Q: What does PET-OMAD-S (machine-learned potential) give for rock-salt scandium monoantimonide (pressurized to 1.5 GPa)?
A: The longitudinal acoustic velocity (polycrystalline average) is 4.698 km/s, the transverse elastic wave velocity in the polycrystal is 2.566 km/s and the elastic-constant Debye temperature TD is 295.7 K.

Task: estimate the PBEsol result for orthorhombic In₂AlP₃ (Imm2).
Answer: longitudinal acoustic velocity (polycrystalline average) 5.442 km/s, transverse elastic wave velocity in the polycrystal 2.978 km/s and elastic-constant Debye temperature TD 344.7 K

Experimentally, Nb3Ir (Pm-3n) has a Debye temperature of 409 K (polycrystal, calorimetric, low-temperature specific heat).
Task: estimate the PET-OMAD-S (machine-learned potential) result for A15 Nb₃Ir.
Answer: longitudinal acoustic velocity (polycrystalline average) 5.227 km/s, transverse elastic wave velocity in the polycrystal 2.701 km/s and elastic-constant Debye temperature TD 352.0 K

As measured, ZrN (B1, Fm-3m) at ambient pressure has a Debye temperature of 515 K (calorimetric, computed per mole of metal atoms only, low-temperature specific heat).
Task: estimate the PET-OMAD-S (machine-learned potential) result for cubic zirconium(III) nitride (pressurized to 2.5 GPa).
Answer: longitudinal acoustic velocity (polycrystalline average) 7.659 km/s, transverse elastic wave velocity in the polycrystal 4.313 km/s and elastic-constant Debye temperature TD 630.1 K

When KI (Fm-3m) is measured, the longitudinal speed of sound is 2.57 km/s (298 K), the transverse speed of sound is 1.382 km/s (rock salt, single crystal, 295 K, Hill average of single-crystal constants, ultrasonic pulse) and the Debye temperature is 132 K (cubic).
Task: estimate the LDA result for cubic potassium iodide (KI) (Fm-3m).
Answer: longitudinal acoustic velocity (polycrystalline average) 2.733 km/s, transverse elastic wave velocity in the polycrystal 1.456 km/s and elastic-constant Debye temperature TD 142.2 K

Task: estimate the PBEsol result for zinc-blende beryllium selenide (F-43m).
Answer: longitudinal acoustic velocity (polycrystalline average) 5.911 km/s, transverse elastic wave velocity in the polycrystal 3.524 km/s and elastic-constant Debye temperature TD 452.3 K

Q: What does PET-MAD-S 1.6 (machine-learned potential) give for cubic CaLi (Pm-3m)?
A: The longitudinal acoustic velocity (polycrystalline average) is 4.936 km/s, the transverse elastic wave velocity in the polycrystal is 2.873 km/s and the elastic-constant Debye temperature TD is 300.1 K.

Q: What does PET-OMAD-S (machine-learned potential) give for cubic RuPtAgAl (F-43m)?
A: The longitudinal acoustic velocity (polycrystalline average) is 4.695 km/s, the transverse elastic wave velocity in the polycrystal is 2.091 km/s and the elastic-constant Debye temperature TD is 287.7 K.

As measured, NbC (Fm-3m) at ambient pressure has a Debye temperature of 742 K (from elastic constants, per gram-atom basis, average or preferred value).
Q: What does PET-OMAD-S (machine-learned potential) give for rock-salt niobium(IV) carbide (pressurized to 2 GPa)?
A: The longitudinal acoustic velocity (polycrystalline average) is 7.572 km/s, the transverse elastic wave velocity in the polycrystal is 4.152 km/s and the elastic-constant Debye temperature TD is 620.6 K.

Experimentally, Mo (Im-3m) at ambient pressure has a transverse speed of sound of 3.35 km/s (polycrystal, 295 K) and a Debye temperature of 460 K (calorimetric, natural isotopic composition). Experimentally, Mo (bcc, Im-3m) at ambient pressure has a longitudinal speed of sound of 6.37 km/s (at 2.25 MHz).
Task: estimate the PET-OMAD-S (machine-learned potential) result for cubic molybdenum (Mo) (Im-3m) (pressurized to 5 GPa).
Answer: longitudinal acoustic velocity (polycrystalline average) 6.210 km/s, transverse elastic wave velocity in the polycrystal 3.035 km/s and elastic-constant Debye temperature TD 411.1 K

Experimentally, HgS (cinnabar, P3121) at ambient pressure has a longitudinal speed of sound of 2.4 km/s and a transverse speed of sound of 1.27 km/s. Experimentally, HgS (phase not stated) at ambient pressure has a Debye temperature of 152 K (calorimetric, extrapolated to 0 K).
Q: What does PBEsol give for β-HgS (F-43m) (at 3 GPa)?
A: The longitudinal acoustic velocity (polycrystalline average) is 3.408 km/s, the transverse elastic wave velocity in the polycrystal is 1.285 km/s and the elastic-constant Debye temperature TD is 149.6 K.

Q: What does PBEsol give for Li2AlGaTe4 (I-4)?
A: The longitudinal acoustic velocity (polycrystalline average) is 3.247 km/s, the transverse elastic wave velocity in the polycrystal is 1.679 km/s and the elastic-constant Debye temperature TD is 181.2 K.

Experimentally, CsCl (Pm-3m) has a longitudinal speed of sound of 2.809 km/s (CsCl type, 298 K, Hill average from single-crystal constants, ultrasonic pulse), a transverse speed of sound of 1.586 km/s (CsCl type, 298 K, Hill average from single-crystal constants, ultrasonic pulse) and a Debye temperature of 168 K.
Q: What does PET-OMAD-S (machine-learned potential) give for alpha-caesium chloride?
A: The longitudinal acoustic velocity (polycrystalline average) is 2.774 km/s, the transverse elastic wave velocity in the polycrystal is 1.589 km/s and the elastic-constant Debye temperature TD is 163.0 K.

Q: What does PBEsol give for L12 Pd3Sn (Pm-3m)?
A: The longitudinal acoustic velocity (polycrystalline average) is 4.819 km/s, the transverse elastic wave velocity in the polycrystal is 2.412 km/s and the elastic-constant Debye temperature TD is 321.7 K.

In the lab, unstrained ZnS (sphalerite, F-43m) shows a longitudinal speed of sound of 5.31 km/s and a transverse speed of sound of 2.56 km/s. In the lab, unstrained ZnS (β (cubic), F-43m) shows a Debye temperature of 340 K (single crystal).
Task: estimate the PBEsol result for zinc-blende ZnS (F-43m) (+1% uniaxial strain along [110]).
Answer: longitudinal acoustic velocity (polycrystalline average) 5.439 km/s, transverse elastic wave velocity in the polycrystal 2.865 km/s and elastic-constant Debye temperature TD 356.0 K

Task: estimate the PBEsol result for orthorhombic Ga₂AlNP₂ (Imm2).
Answer: longitudinal acoustic velocity (polycrystalline average) 6.806 km/s, transverse elastic wave velocity in the polycrystal 3.852 km/s and elastic-constant Debye temperature TD 500.0 K